Crystal & Symmetry & System & Functional & Remark & Result & expt. \\
\hline
CsTlBr3 & Pm-3m & -3% uniaxial strain along [110] & PBE & - & D(E) averaged from about 0.2 eV below to about 0.2 eV above E$_F$ 0.239 states/eV per atom; E$_{strained}$ − E$_{unstrained}$ 1.948 meV/atom; uniaxial tensile stress (negative in compression) -0.510 GPa & - \\
CdIn$_2$Se$_4$ & P-42m, #111 & under biaxial strain of +1% in the (001) plane & r2SCAN & - & lattice parameter a 5.894 angstrom; c-axis lattice parameter 5.961 angstrom; volumetric mass density 5.275 g/cm3; average nearest-neighbor distance 2.625 angstrom; shortest Cd–neighbor distance in the first coordination shell 2.663 angstrom; distance from Cd to its farthest first-shell neighbor 2.663 angstrom & unstrained CdIn2Se4 (P-42m): a = 5.823 Å (298 K, a = c), density = 5.54 g/cm³ (direct experimental density, not x-ray) \\
Mo$_2$Se$_3$Te & P3m1, #156 & +1.6% biaxial strain in (0001), no Poisson relaxation & PBE+D3(BJ) & - & computed energy band gap 0.54 eV & Mo2Se3Te (alloy, P63/mmc): optical gap = 1.42 eV (1 layer, photoluminescence peak) \\
L12 Ni3Fe & Pm-3m & +0.5% uniaxial strain along [001] & MACE-MPA-0 (machine-learned potential) & - & E$_{strained}$ − E$_{unstrained}$ 0.166 meV/atom; uniaxial tensile stress (negative in compression) 0.957 GPa & - \\
MgZnO$_2$ & Pmn2$_1$, #31 & - & PBE & - & cell volume per atom 12.3 Å³/atom & - \\
wurtzite InN & P63mc & - & PBE & - & cell volume per atom 16.3 Å³/atom & volume = 15.39 Å³/atom (diffraction) \\
SnBiBr & P3m1, #156 & - & optB88-vdW & doubtful & D(E) averaged from about 0.2 eV below to about 0.2 eV above E$_F$ 0.433 states/eV per atom & - \\
PbSiGe$_2$ & P3m1, #156 & under biaxial strain of -0.75% in the (0001) plane & PBE & - & lattice parameter a 4.167 angstrom; c-axis lattice parameter 7.119 angstrom; volumetric mass density 5.902 g/cm3; average nearest-neighbor distance 2.510 angstrom; shortest Pb–neighbor distance in the first coordination shell 2.682 angstrom; distance from Pb to its farthest first-shell neighbor 2.786 angstrom & - \\
Mg$_4$ZnO$_5$ & I4/mmm, #139 & - & PBEsol & - & hole effective mass m$_h$* harmonically averaged over directions 0.831 mₑ & - \\
Cd$_2$SeTe & P3m1, #156 & - & PBE+D3 & - & lowest q = 0 optical phonon frequency ν$_{opt}$ (minus sign if imaginary) 24.74 cm-1 & - \\
GeSb$_2$SeTe$_3$ & - & freestanding sheet & HSE06@PBE & - & computed E$_g$^dir 0.798 eV & - \\
Ga$_2$NAs & R3m, #160 & - & MACE-MPA-0 (machine-learned potential) & - & cell volume per atom 17.3 Å³/atom & - \\